Calculated properties

Compound  Space group  Case  Theory  Remark  Result  experiment
VB2  P6/mmm  on the lattice of TaB2  r²SCAN  -  basal-plane ρ_e-ph at 300 K 31.29 μΩ-cm; phonon-induced electrical resistivity in the c direction at 300 K 22.67 μΩ-cm; λ 0.656; electron mean free path at 300 K 2.995 nm  unstrained VB2 (AlB2 type, P6/mmm): resistivity = 16 μΩ cm (293 K); unstrained VB2 (P6/mmm): resistivity = 13 μΩ cm (295 K, handbook value)
hexagonal close-packed Li  -  uniaxial [0001] strain of +3%  r²SCAN  -  basal-plane ρ_e-ph at 300 K 8.401 μΩ-cm; phonon-induced electrical resistivity in the c direction at 300 K 9.376 μΩ-cm; λ 0.341; electron mean free path at 300 K 12.22 nm  unstrained Li (Im-3m): resistivity = 8.5 μΩ cm (273 K, ideal part, residual resistivity excluded); unstrained Li (bcc, Im-3m): resistivity = 9.28 μΩ cm (293 K); unstrained Li (phase not stated): electron–phonon coupling constant = 0.45 (point-contact (transport-like) lambda, free-electron model, point-contact spectroscopy)
MgAuSn  P6_3mc  lattice fixed to that of YAuSn  GGA-PBEsol  -  basal-plane ρ_e-ph at 300 K 23.63 μΩ-cm; phonon-induced electrical resistivity in the c direction at 300 K 20.79 μΩ-cm; λ 0.798; electron mean free path at 300 K 5.491 nm  -
bcc V  -  uniaxial [001] strain of +1.5%  r²SCAN  doubtful  basal-plane ρ_e-ph at 300 K 30.32 μΩ-cm; phonon-induced electrical resistivity in the c direction at 300 K 30.84 μΩ-cm; λ 1.900; electron mean free path at 300 K 1.340 nm  unstrained V (Im-3m): resistivity = 20 μΩ cm (293 K), resistivity = 19.6 μΩ cm (electrical conductivity), electron–phonon coupling constant = 0.82 (inversion of superconducting tunnelling spectra)
B2 YZn  Pm-3m  uniaxial [001] strain of -1.5%  r²SCAN  -  basal-plane ρ_e-ph at 300 K 39.07 μΩ-cm; phonon-induced electrical resistivity in the c direction at 300 K 47.06 μΩ-cm; λ 0.572; electron mean free path at 300 K 2.997 nm  unstrained YZn (β' (ordered beta-brass type), Pm-3m): resistivity = 30 μΩ cm (single crystal, 298 K, approximate value)
fcc Al  -  uniaxial [001] strain of -2%  GGA-PBEsol  -  basal-plane ρ_e-ph at 300 K 2.271 μΩ-cm; phonon-induced electrical resistivity in the c direction at 300 K 2.305 μΩ-cm; λ 0.399; electron mean free path at 300 K 23.66 nm  unstrained Al (Fm-3m): resistivity = 2.8 μΩ cm (bulk), electron–phonon coupling constant = 0.38 (by McMillan's formula, inverted McMillan formula from Tc and the Debye temperature); unstrained Al (fcc, Fm-3m): resistivity = 2.65 μΩ cm (300 K)
Ti2InC MAX phase  -  pressure: 5 GPa  GGA-PBEsol  -  basal-plane ρ_e-ph at 300 K 7.865 μΩ-cm; phonon-induced electrical resistivity in the c direction at 300 K 35.68 μΩ-cm; λ 0.124; electron mean free path at 300 K 19.50 nm  Ti2InC (P63/mmc) at ambient pressure: resistivity = 20 μΩ cm (300 K)
Mg3N  P6_322  -  GGA-PBEsol  -  basal-plane ρ_e-ph at 300 K 219.6 μΩ-cm; phonon-induced electrical resistivity in the c direction at 300 K 25.28 μΩ-cm; λ 0.792; electron mean free path at 300 K 3.341 nm  -
ZrB2  P6/mmm  lattice fixed to that of TaB2  GGA-PBEsol  -  basal-plane ρ_e-ph at 300 K 3.105 μΩ-cm; phonon-induced electrical resistivity in the c direction at 300 K 4.042 μΩ-cm; λ 0.103; electron mean free path at 300 K 69.92 nm  unstrained ZrB2 (AlB2 type, P6/mmm): resistivity = 9.2 μΩ cm (293 K); unstrained ZrB2 (AlB2-type hexagonal, P6/mmm): resistivity = 10 μΩ cm (ceramic, 300 K, four-probe ac resistivity)
hexagonal NiTe  -  -  r²SCAN  -  basal-plane ρ_e-ph at 300 K 21.72 μΩ-cm; phonon-induced electrical resistivity in the c direction at 300 K 15.57 μΩ-cm; λ 0.526; electron mean free path at 300 K 5.372 nm  -
D022-TiGa3  -  -  GGA-PBEsol  -  basal-plane ρ_e-ph at 300 K 11.35 μΩ-cm; phonon-induced electrical resistivity in the c direction at 300 K 12.60 μΩ-cm; λ 0.211; electron mean free path at 300 K 12.83 nm  -
hcp Hf  P6_3/mmc  -  GGA-PBEsol  doubtful  basal-plane ρ_e-ph at 300 K 30.70 μΩ-cm; λ 0.412  resistivity = 32 μΩ cm (hexagonal, single crystal, in the basal plane, 273 K), electron–phonon coupling constant = 0.34 (by McMillan's formula)
Nb2AlC MAX phase  -  uniaxial [0001] strain of +2.4%  GGA-PBEsol  -  basal-plane ρ_e-ph at 300 K 11.67 μΩ-cm; phonon-induced electrical resistivity in the c direction at 300 K 58.11 μΩ-cm; λ 0.320; electron mean free path at 300 K 8.764 nm  unstrained Nb2AlC (P63/mmc): resistivity = 29 μΩ cm (300 K), resistivity = 29.4 μΩ cm (ceramic)
B11 TiAg  P4/nmm  -  GGA-PBEsol  -  basal-plane ρ_e-ph at 300 K 9.691 μΩ-cm; phonon-induced electrical resistivity in the c direction at 300 K 16.82 μΩ-cm; λ 0.176; electron mean free path at 300 K 17.75 nm  -
1T-LiTiS2  P-3m1  -  r²SCAN  doubtful  basal-plane ρ_e-ph at 300 K 95.94 μΩ-cm; phonon-induced electrical resistivity in the c direction at 300 K 528.4 μΩ-cm; λ 1.019; electron mean free path at 300 K 1.226 nm  -
VSb2  I4/mcm  -  r²SCAN  -  basal-plane ρ_e-ph at 300 K 56.98 μΩ-cm; phonon-induced electrical resistivity in the c direction at 300 K 51.81 μΩ-cm; λ 0.538; electron mean free path at 300 K 3.249 nm  -
Hf2RuC  P6_3/mmc  lattice fixed to that of Ti2RuC  GGA-PBEsol  -  basal-plane ρ_e-ph at 300 K 16.41 μΩ-cm; phonon-induced electrical resistivity in the c direction at 300 K 15.79 μΩ-cm; λ 0.493; electron mean free path at 300 K 6.249 nm  -
L12 YIn3  -  biaxially strained by -4.5% in the (001) plane  GGA-PBEsol  -  basal-plane ρ_e-ph at 300 K 11.47 μΩ-cm; phonon-induced electrical resistivity in the c direction at 300 K 14.95 μΩ-cm; electron mean free path at 300 K 10.16 nm  unstrained YIn3 (Pm-3m): resistivity = 8 μΩ cm (single crystal, 295 K, four-wire resistance)
TiAl3-type TaGa3  -  biaxially strained by -1.2% in the (001) plane  GGA-PBEsol  -  basal-plane ρ_e-ph at 300 K 24.21 μΩ-cm; phonon-induced electrical resistivity in the c direction at 300 K 25.28 μΩ-cm; λ 0.171; electron mean free path at 300 K 19.36 nm  -
rock-salt TiC  Fm-3m  biaxially strained by +2.4% in the (001) plane  GGA-PBEsol  -  basal-plane ρ_e-ph at 300 K 15.32 μΩ-cm; phonon-induced electrical resistivity in the c direction at 300 K 13.84 μΩ-cm; λ 0.214; electron mean free path at 300 K 18.55 nm  unstrained TiC (Fm-3m): resistivity = 68.2 μΩ cm; unstrained TiC (face centered cubic, Fm-3m): resistivity = 60 μΩ cm (293 K)
CaCu5-type LaCu5  -  -  GGA-PBEsol  -  basal-plane ρ_e-ph at 300 K 31.71 μΩ-cm; phonon-induced electrical resistivity in the c direction at 300 K 14.22 μΩ-cm; λ 0.453; electron mean free path at 300 K 5.337 nm  -
TaMo2  P-3m1  -  r²SCAN  -  basal-plane ρ_e-ph at 300 K 4.980 μΩ-cm; phonon-induced electrical resistivity in the c direction at 300 K 4.562 μΩ-cm; λ 0.247; electron mean free path at 300 K 17.82 nm  -
hexagonal close-packed Lu  -  -  GGA-PBEsol  doubtful  basal-plane ρ_e-ph at 300 K 53.09 μΩ-cm  resistivity = 76.6 μΩ cm (in the basal plane, 295 K, handbook value)
Ti2AlC MAX phase  -  -  GGA-PBEsol  -  basal-plane ρ_e-ph at 300 K 8.474 μΩ-cm; phonon-induced electrical resistivity in the c direction at 300 K 33.42 μΩ-cm; λ 0.153; electron mean free path at 300 K 15.83 nm  resistivity = 36 μΩ cm (295 K), resistivity = 40 μΩ cm (ceramic)